Simulation summary

CsBa₂AsBr₂ (P6̄m2, no. 187) | DFT-PBE | atomic volume 42.1 Å³ per atom
WMo3SeTe7 (Pm), +0.5% uniaxial strain along [100] | PBE+D3(BJ) | atomic volume 23.9 Å³ per atom
CuO (P4₂/mmc, no. 131) | DFT-r2SCAN | atomic volume 10.7 Å³ per atom [experimental value: CuO (C2/c): volume = 10.13 Å³/atom (diffraction)]
FePtPd2 (Fm-3m), at 6 GPa | PET-OMat-S (machine-learned potential) | atomic volume 14.5 Å³ per atom
CaGa2 (P63/mmc) | SevenNet-l3i5 (machine-learned potential) | atomic volume 21.7 Å³ per atom
AlSb (F4̄3m, no. 216) | RPBE | atomic volume 31.1 Å³ per atom [experimental value: volume = 28.86 Å³/atom (diffraction)]
CdZn5O6 (Cm) | CHGNet 0.3.0+D3(BJ) (machine-learned potential) | atomic volume 12.8 Å³ per atom
MnV₂O₆ (C2/m, no. 12), at 12 GPa | MACE-MPA-0 (machine-learned potential) | atomic volume 10.7 Å³ per atom
BaCaTi2O6 (Imm2), -2% uniaxial strain along [100] | rigid-ion Morse (force field) (remark: doubtful) | atomic volume 12.0 Å³ per atom
HfMoNbSe₆ (P3m1, no. 156) | rev-vdW-DF2 | atomic volume 22.0 Å³ per atom
Al₂PbSnO₆ (P4/mmm, no. 123) | DFT-PBEsol | atomic volume 13.6 Å³ per atom
ZnSn3O4 (P4mm), at 2 GPa | rev-vdW-DF2 | atomic volume 16.5 Å³ per atom
2H-Ge, at 1.5 GPa | PET-MAD-S 1.6 (machine-learned potential) | atomic volume 22.5 Å³ per atom [experimental value: Ge (Fd-3m) at ambient pressure: volume = 22.64 Å³/atom (298 K, diffraction)]
KLaSn₂O₆ (P4/mmm, no. 123), +1% biaxial strain in the (110) plane | DFT-PBE | atomic volume 14.0 Å³ per atom
CuBiSCl₂ (Cmcm, no. 63), -3% uniaxial strain along [010] | DFT-PBE | atomic volume 22.3 Å³ per atom [experimental value: unstrained CuBiSCl2 (Cmcm): volume = 21.81 Å³/atom (diffraction)]
rutile MgF₂, +0.8% uniaxial strain along [110] | DFT-PBE | atomic volume 11.3 Å³ per atom [experimental value: unstrained MgF2 (P42/mnm): volume = 10.87 Å³/atom (diffraction)]